## orthorhombic SnTiZr (Pnma)
r2SCAN meta-GGA results
site moments (Ti): 0.88 μB

## hexagonal SnRhHo (P6̄2m)
r2SCAN meta-GGA results
remark: metallic, and in good metals electrons carry most of the heat
bulk over shear modulus: 2.53
longitudinal sound speed: 4.19 km/s
transverse sound speed: 2.13 km/s
mean sound speed: 2.39 km/s
Debye temperature: 260 K
minimum lattice thermal conductivity: 0.63 W/(m K)

## orthorhombic Bi₃Eu₂SrNa₃ (Amm2)
r2SCAN+rVV10 shifted to the HSE06 gap results
refractive index at long wavelengths: 3.13
electronic permittivity: 9.77
refractive index at 589 nm: 3.49
birefringence at long wavelengths: 0.084
birefringence at 589 nm: 0.140
onset of direct absorption at 1 per μm: 0.86 eV

## monoclinic MnMg₂Te₃ (Cc)
r2SCAN+rVV10 results
field gradient Vzz (Mn): -0.098 ×10²¹ V/m²
field gradient's asymmetry (Mn): 0.57
quadrupole coupling size (Mn): 0.781 MHz
highest NQR line (Mn): 0.222 MHz

## VCrB (Pnma)
r2SCAN meta-GGA results
interband ε2 (3 eV): 26
interband ε2 (5 eV): 11

## tetragonal Pd₉Ta₂Zr (I4/mmm)
r2SCAN meta-GGA results
nearest neighbours (Ta–Pd): 2.75 Å
nearest neighbours (Pd–Pd): 2.77 Å
nearest neighbours (Zr–Pd): 2.77 Å

## triclinic C₂₆H₁₆N₂S₂ (P1̄)
r2SCAN+rVV10 results
formation energy: 0.05 eV per atom

## tetragonal Rh₅MoMg₄ (P4/mmm)
r2SCAN meta-GGA results
width of hyperbolic range: 0.00 eV
mean interband ε2 from 800 to 2500 nm: 35

## cubic GaRh₂Sc (Fm3̄m)
r2SCAN meta-GGA results
formation energy: -1.04 eV per atom

## rhombohedral Ti₂Cs₂S₉ (R3)
r2SCAN+rVV10 results
volume: 26.9 Å³ per atom
observed: volume 26.77 Å³/atom (153 K, diffraction)

## rhombohedral Zn₁₅Ru₂Y₂ (R3̄m)
r2SCAN meta-GGA results
states at the Fermi level per eV per atom of its element (Y 4d): 0.49
states at the Fermi level per eV per atom of its element (Ru 4d): 0.77
states at the Fermi level per eV per atom of its element (Zn 3d): 0.007

## monoclinic Ta₂SnZn₂O₈ (C2/c)
r2SCAN meta-GGA results
mean electron effective mass: 5.10 electron masses

## monoclinic Zn₂Fe₆CN (C2/m)
r2SCAN meta-GGA results
net magnetic moment: 0.00 μB per atom

## rhombohedral RhBa (R3̄m)
r2SCAN+rVV10 results
absorption of a small sphere in water (400 to 700 nm): 16 μm²/μm³
absorption of a small sphere in water (700 to 1350 nm): 6.9 μm²/μm³

## hexagonal In₃Y₅La (P6₃/mcm)
r2SCAN meta-GGA results
shear modulus: 30.4 GPa
Young's modulus: 76.6 GPa
Poisson ratio: 0.26
density: 5.90 g/cm³
hydrostatic bulk modulus: 52.9 GPa
universal anisotropy index: 0.39

## trigonal Ag₂EuSrSb₂ (P3̄m1)
r2SCAN+rVV10 results
quadrupole coupling size (Sb): 178 MHz
highest NQR line (Sb): 53.3 MHz

## triclinic EuHP₄O₁₂ (P1̄)
r2SCAN meta-GGA results
site moments (Eu): 5.93 μB

## BiMgNi2O6 (R3)
r2SCAN+U results
electrons per atom (filled shells, O 2p): 5.1
band centre from the Fermi level (filled shells, O 2p): -3.25 eV

## KNaNbOF5 (Pna21)
r2SCAN meta-GGA results
bulk modulus: 30 GPa

## triclinic Cd₂(BO₃)(OH)·H₂O (P1)
r2SCAN meta-GGA results
electron density of states mass: 0.41 m_e
effective density of conduction states at 300 K: 6.6e+18 per cm³
distance to the next conduction band: 4.13 eV
hole mass: 3.2 m_e
hole density of states mass: 7.8 m_e
effective density of valence states at 300 K: 5.5e+20 per cm³

## Y2Ni2Ag3 (Cmmm)
r2SCAN meta-GGA results
remark: metallic, and in good metals electrons carry most of the heat
bulk over shear modulus: 2.69
longitudinal sound speed: 4.11 km/s
transverse sound speed: 2.05 km/s
mean sound speed: 2.30 km/s
Debye temperature: 257 K
minimum lattice thermal conductivity: 0.64 W/(m K)

## trigonal NbHfTe₄ (P3̄m1)
r2SCAN+rVV10 results
interband ε2 (3 eV): 6.6
interband ε2 (5 eV): 8.3

## hexagonal Sn₂In₃PdBa₃ (P6̄2m)
r2SCAN meta-GGA results
theoretical band gap with spin-orbit coupling: 0.00 eV

## orthorhombic ZnPd₃Y₃ (Cmcm)
r2SCAN meta-GGA results
nearest neighbours (Pd–Zn): 2.57 Å
nearest neighbours (Pd–Pd): 2.83 Å
nearest neighbours (Y–Pd): 2.88 Å